Computed values

compound  symmetry  case  expt.  method  remark  magnetic moment per atom [μB per atom]
Co4Rh5Zn  P4/mmm, #123  -  -  DFT (r2SCAN)  -  1.27
ScTiCu2  P4/mmm, #123  -  -  vdW-DF-cx  -  0.11
Hf4Fe4Cu2Rh2AlIn3  Fmm2, #42  under biaxial strain of -1% in the (001) plane  -  HSE12s  -  0.34
L10 FePt  P4/mmm, #123  -  net moment 1.7 μB/atom  r2SCAN+SOC  -  1.76
ScVNO  P4/mmm, #123  cell parameters taken from LuVNO  -  TPSS  -  0.00
Mn4CuTe8  F-43m, #216  -  -  mBEEF  -  1.02
Sc2Fe2CoAl  C2/m, #12  under biaxial strain of -1% in the (100) plane  -  DFT (PBEsol)  -  0.53
PtPd3Ni4  I4/mmm, #139  under biaxial strain of +3% in the (001) plane  -  DFT (r2SCAN)  -  0.60
KTlInTiCl6  R3, #146  under biaxial strain of +2% in the (11-20) plane  -  DFT (r2SCAN)  -  0.10
L10 FeNi  P4/mmm, #123  under 4 GPa  Fe0.5Ni0.5 (alloy, Fm-3m) at ambient pressure: saturation moment per atom 1.69 μB (experimental value quoted from Swartzendruber et al.)  DFT-LDA  -  1.54
CrS  P63/mmc, #194  -  -  DFT (PBEsol)  not the ground state  1.18
CoPt7  Fm-3m, #225  under biaxial strain of +2% in the (001) plane  -  hybrid DFT (HSE06)  doubtful  0.61
Fe2AgMg3  P4/mmm, #123  -  -  DFT (r2SCAN)  -  0.86
Co3PtPd  R3m, #160  magnetic moments reversed on every other (11-20) plane  -  DFT (r2SCAN)  -  0.00
NbCo7  Fm-3m, #225  -  -  OFR2  -  1.13
FeAg2Cu3Sn6  P3m1, #156  -  -  DFT (r2SCAN)  -  0.21
PuSe2  P4/nmm, #129  (001) in-plane biaxial strain of +1.5%, no out-of-plane cell relaxation  -  DFT (PBEsol)  -  1.65
Hf3Zr2CrN6  P2/m, #10  -  -  DFT (r2SCAN)  -  0.18
CaCu3O4  Cmmm, #65  -1% [010] uniaxial strain  -  WC  -  0.00
FeV2InN  P4/mmm, #123  120° spiral spin structure  -  DFT (PBEsol)  -  0.00
CrRh2Se4  C2/m, #12  up-up-down magnetic order  -  DFT (PBEsol)  -  0.14
Mn3CdO4  Pmmm, #47  cell parameters taken from Mg3CdO4  -  MVS  -  1.88
SmB5C  P4mm, #99  -  -  DFT (PBEsol)  -  0.84
Ba2CoF6  I4/mmm, #139  -  -  DFT (r2SCAN)  -  0.33